First-principles data

LDA run on GeSi9 (I-4m2) finished: computed smallest direct gap = 0.461 eV
PBE+U run on CsIn2FeF10 (Pmma) finished: lattice constant a = 8.186 Å, lattice constant b = 7.754 Å, lattice constant c = 6.911 Å
PET-MAD-S 1.6+D3(BJ) (machine-learned potential) run on Zr3TiS4Se4 (P3m1) finished: energy of formation = -1.6 eV per atom
PBE run on NbPtSi (F-43m), at a pressure of 16 GPa finished: volume = 17 Å³ per atom [experimental value: NbPtSi (Pnma) at ambient pressure: volume = 15.00 Å³/atom (diffraction)]
PBE run on ZrSiC2 (P3m1) finished: hole mass (harmonic mean over directions) = 0.632 m_e, shear modulus (Hill average) = 32.09 GPa, Young's modulus (Hill average) = 90.18 GPa, elastic constant C11 = 271.0 GPa, elastic constant C12 = 90.09 GPa
GFN1-xTB (tight binding) run on CoNi4Si10 (Immm) finished: volume = 15 Å³ per atom
PBE run on Ba2SbVO6 (Amm2) finished: density = 3.687 g/cm³, mean distance to the nearest neighbour = 1.962 Å, lattice constant a = 7.830 Å, lattice constant b = 6.161 Å, lattice constant c = 10.14 Å, mean distance from the Ba site to its 5 nearest neighbours = 2.636 Å
SevenNet-0 (machine-learned potential) run on MoPt (P-6m2), at a pressure of 8 GPa finished: volume = 15 Å³ per atom
vdW-DF2 run on layered LiCoO2 (R-3m) finished: computed band gap = 1.0 eV
PBEsol run on Ni3Sn2Bi2 (Cm), at 6 GPa finished: density of states within about 0.2 eV of the Fermi level = 0.407 states/eV per atom
AM05 run on zincblende magnesium telluride finished: computed band gap = 2.4 eV [experimental value: band gap = 3.6 eV]
PBE run on Sc3PSe7 (R3m), at 4 GPa finished: density of states within about 0.4 eV of the Fermi level = 0.181 states/eV per atom